Computed values

[DFT-PBE] strontium gallium tantalate [I4/m], +1% biaxial strain parallel to (001): lattice parameter a = 5.675 Å, c lattice constant = 7.956 Å, calculated density = 6.763 g/cc, mean NN distance = 2.130 Å, minimum distance from O to its nearest neighbors = 1.986 Å, d_max from O to its first coordination shell = 2.036 Å [lab value: unstrained Sr2GaTaO6 (I4/m): a = 5.575, c = 7.895 Å (295 K, neutron powder diffraction)]